First-principles data

We ran CAM-B3LYP on NaLiMgCoF6 (space group R3) and found that its B0 is 81 GPa.
We ran PBEsol on ordered Ga0.2Al0.8P0.8As0.2 (space group Imm2) (remark: doubtful) and found that its static dielectric constant ε0 is 11.2.
When Te_Se (3-fold site) in Chevrel-phase SrMo6Se8 (sublattice concentration 1/16) is calculated with optPBE-vdW (remark: doubtful: it includes the strain energy of another functional's geometry), the ΔE_sub is 1.03 eV.
We ran HSE06 on V_Zn^× in La1 Si1 Zn1 (space group P63/mmc) (24-atom supercell, elemental reference states) (remark: doubtful: it includes the strain energy of another functional's geometry) and found that its E_form is 1.74 eV.
We ran r²SCAN+D4 on Bi_Te in ordered ZnSe0.75Te0.25 (space group Amm2) (sublattice concentration 1/4) and found that its ΔE_sub is 2.26 eV.
We ran HSE06 on Cs2TaBr2Cl2I2 (space group Fmmm) and found that its cell volume per atom is 39.4 Å³/atom.
We ran HSE06 on the (10-10) surface of Mg3Pt2PdGa3 (space group P-62m) (12.0 Å film) and found that its work function Φ is 3.98 eV.
We ran PBEsol on a (001)-oriented Bi1 Sc1 Zr2 surface (space group Cmcm) (film thickness 8.5 Å) and found that its N(E) within ~0.2 eV of EF is 1.216 states/eV per atom.
When a (10-10)-oriented Au1 In1 Y1 surface (space group P-62m) (film thickness 19.8 Å) is calculated with HSE06 (remark: doubtful: it includes the strain energy of another functional's geometry), the specific surface energy is 1.38 J/m^2.
When Cl_Se in a sheet of Se2 Te1 (sublattice concentration 1/24) is calculated with HISS (remark: doubtful), the electron affinity (EA) is 4.74 eV.
We ran HSE06 on V_Sn^× (4-fold site) in Ba1 Sb2 Sn4 (space group R-3m) (28 atoms/cell) (remark: doubtful) and found that its N(E) within ~0.4 eV of EF is 0.328 states/eV per atom.
When Cu-site B in 2H β-CuCNS (1/8 substitution) is calculated with DD-RSH-CAM, the calculated largest eigenvalue gap in the neighborhood of the Fermi level is 1.455 eV, the total spin magnetic moment of the cell is 2 Bohr magnetons and the maximum spin magnetic moment on a single atom is 0.446 Bohr magnetons. As measured, undoped CuCNS (P63mc) has a band gap of 3.6 eV.
We ran r²SCAN on Al1 In1 N5 Sc2 Y1 (space group C2/m) and found that its formation energy per atom is -1.46 eV atom⁻¹.
We ran r²SCAN on the (11-20) surface of beta-SrCN2 (space group R-3m) (7.9 Å film) and found that its electron affinity (EA) is 1.20 eV.
We ran PBEsol on Pb substituting for Al (next to 2 N) in Ga3Al2N2As3 (space group Cm) (1 in 8) and found that its lattice parameter a is 19.04 angstrom, its lattice constant b is 3.684 angstrom, its unit-cell parameter c is 5.224 angstrom, its mean dopant–neighbour distance over the 2 closest atoms is 2.570 angstrom and its relative change in volume per atom is 2.766 %.
When a (100)-oriented Mo5 Ta3 surface (space group I4/mmm) (film thickness 11.2 Å) is calculated with HSE06 (remark: doubtful), the N(E) within ~0.2 eV of EF is 0.587 states/eV per atom.
When W_Ta (site 1 of 3) in a sheet of S8 Ta5 (sublattice concentration 1/10) is calculated with vdW-DF-cx (remark: doubtful: it includes the strain energy of another functional's geometry), the ΔE_sub is 1.33 eV.
We ran r²SCAN on the (100) surface of Ag3Cu4 (space group I4/mmm) (5.7 Å film) and found that its mean nearest-neighbour distance is 2.535 angstrom and its smallest interatomic separation is 2.384 angstrom.
We ran PBEsol on S1 Se5 Sn5 (space group C2/m) and found that its N(E) within ~0.4 eV of EF is 0.411 states/eV per atom.
We ran PBEsol on a (001)-oriented B-Ta2O5 surface (film thickness 10.7 Å) and found that its specific surface energy is 1.73 J/m^2.
When Al_Ta in Si2 Ta1 (space group P3112) (sublattice concentration 1/9) is calculated with r²SCAN, the lattice parameter a is 4.759 angstrom, the unit-cell parameter c is 6.589 angstrom, the mean dopant–neighbour distance over the 10 closest atoms is 2.709 angstrom and the relative change in volume per atom is -0.116 %.
When H_O (site 2 of 5) in O2 Si1 (space group Cmc21) (sublattice concentration 1/16) is calculated with r²SCAN, the ΔE_sub is 7.03 eV.
We ran PBEsol on Bi2 Ca1 In2 (space group P63/mmc) (remark: without LO-TO splitting) and found that its ω_max(Γ) is 176 cm-1.
We ran LDA on Fe substituting for Si in high-pressure clinoenstatite (MgSiO3) (space group C2/c) (12.5% Fe) and found that its total spin magnetic moment of the cell is 4 Bohr magnetons and its maximum spin magnetic moment on a single atom is 2.955 Bohr magnetons.